Computed values

According to r2SCAN, tetragonal TiAlTa2O8 [I-4] (cell parameters taken from YAlTa2O8) has a maximum atom-resolved spin moment of 0.846 μB. At the r2SCAN level, LaB4C4 [P-6m2] (+2.4% biaxial strain in the (0001) plane) shows a unit-cell edge length a of 5.525 angstrom, a length of lattice vector c of 4.614 angstrom, a density ρ of 3.134 g/cm³, an average nearest-neighbor distance ⟨d_NN⟩ of 1.719 angstrom, a shortest C–neighbor distance in the first coordination shell of 1.567 angstrom and a maximum distance from C to its first-shell neighbors of 1.606 angstrom. At the r2SCAN+rVV10 level, HfZrTiVS8 [P2/m] (on the lattice of HfZrTiSnS8) shows a magnetization M of 0.09 μB per atom. According to HSE06, triclinic Ni4Ge [P-1] (cell parameters taken from Pd4Ge) has a theoretical bandgap energy of 0.00 eV. At the r2SCAN level, HfSiO4 [F-43m] (-1.2% uniaxial strain along [110]) shows a theoretical lowest direct bandgap of 5.330 eV. According to r2SCAN, monoclinic MgZn2Te3 [Cc] has a V/N of 30.2 Å3/atom. According to PET-OMat-S (machine-learned potential), monoclinic WTiV2O8 [Cm] has a lowest zone-centre optic mode frequency (negative when imaginary) of 119.3 cm^-1. According to PET-OMat-S (machine-learned potential), ramsdellite-type TiO2 (ε_[001] = +1.2%, uniaxial) has a V/N of 11.8 Å3/atom. In experiments on unstrained TiO2 (Pnma), the volume is 11.43 Å³/atom (diffraction).